[HSE] NbAu intermetallic (space group P4/nmm) (remark: without LO-TO splitting): highest-frequency Γ mode without LO–TO splitting = 247 cm-1
[GGA-PBEsol] Mo₅RuPtAl intermetallic (space group Pmm2): V/N = 14.9 Å^3/atom
[SCAN] RbYS₂ (rubidium yttrium sulfide) (space group R3̄m): calculated minimum direct band gap = 3.393 eV
[MS0] Zn₂SiGePAs₃ (space group P1) (remark: doubtful: it includes the strain energy of another functional's geometry): formation energy = -0.20 eV atom⁻¹
[GGA-PBEsol] CoNi₂ intermetallic (space group Fmmm): density of states N(E) averaged over approximately E_F ± 0.4 eV = 1.150 states/eV per atom, spin polarization near the Fermi level = -63.14 %, maximum local spin moment = 1.701 Bohr magnetons
[MACE-MPA-0 (machine-learned potential)] CuZnHgBSe₄ (space group I4̄): formation energy = -0.27 eV atom⁻¹
[DD-RSH-CAM] SiSSe (space group Ima2): calculated band-gap energy = 3.91 eV
[HISS] Nb₃IrNi₂ intermetallic (space group P4/mmm): calculated band-gap energy = 0.00 eV
[WC] MgHg₃O₄ (magnesium mercury oxide) (space group I4/mmm): density of states N(E) averaged over approximately E_F ± 0.2 eV = 0.100 states/eV per atom
[r²SCAN] Ba₂Se₅S (space group C2): calculated band-gap energy = 0.78 eV
[PET-OMat-S (machine-learned potential)] Cu₂Ni₂AsP (space group P4mm): Hill-averaged shear modulus G_H = 17.99 GPa, E_VRH = 51.65 GPa, elastic stiffness c11 = 175.6 GPa, elastic stiffness c12 = 95.74 GPa, elastic stiffness c13 = 110.5 GPa, elastic stiffness c33 = 246.5 GPa
[HSE] Na₆S₂Se (space group I4/mmm): V/N = 24.1 Å^3/atom
[HSE] BaRu₂O₆ (barium ruthenium oxide) (space group P3̄1m): density of states N(E) averaged over approximately E_F ± 0.4 eV = 0.391 states/eV per atom
[MEAM (force field)] VPd intermetallic (space group Pmma), +1.5% [100] uniaxial strain: wavenumber of the lowest-lying optical phonon at the Brillouin zone centre (negative if imaginary) = 106.7 cm-1
[r²SCAN] CsLiI2 (space group P4/nmm), +3% uniaxial strain along [001], other dimensions held: strain energy per atom = 2.571 meV atom⁻¹, uniaxial stress σ (positive in tension) = 0.615 GPa
[RS-DDH] BaSrScNbO6 (space group Cm), +0.5% biaxial strain in the (001) plane: calculated band-gap energy = 4.83 eV
[RPA@r²SCAN] SrLiAs (space group P-6m2): formation energy = -1.09 eV atom⁻¹
[r²SCAN+D3(BJ)] BiNbO4 (space group Cmc21), +2% biaxial strain in the (001) plane, other dimensions held: ε_∞ (isotropic average) = 5.872, static refractive index n(0) averaged over directions = 2.423
[GGA-PBEsol] CoPt₃Al₄ intermetallic (space group R3), external pressure of 4.5 GPa: density of states N(E) averaged over approximately E_F ± 0.2 eV = 0.592 states/eV per atom
[PBEsol+U] Cd₂GeSiN₄ (space group I4̄): hole effective mass m_h* harmonically averaged over directions = 1.063 m_e
[GGA-PBEsol] RuRh₃Al₄ intermetallic (space group P4/mmm): calculated band-gap energy = 0.00 eV
[DFT-LDA] YGa₄AlP₆ (yttrium gallium aluminum phosphide) (space group P3m1): V/N = 21.2 Å^3/atom
[DFT-LDA] CdZnHg₂SeTe₃ (space group Cm) (remark: doubtful: it includes the strain energy of another functional's geometry): formation energy = -0.24 eV atom⁻¹
[BEEF-vdW] MoN (molybdenum nitride) (space group P6₃/mmc): V/N = 10.2 Å^3/atom [observed: MoN (P63mc): volume = 10.01 Å³/atom (diffraction)]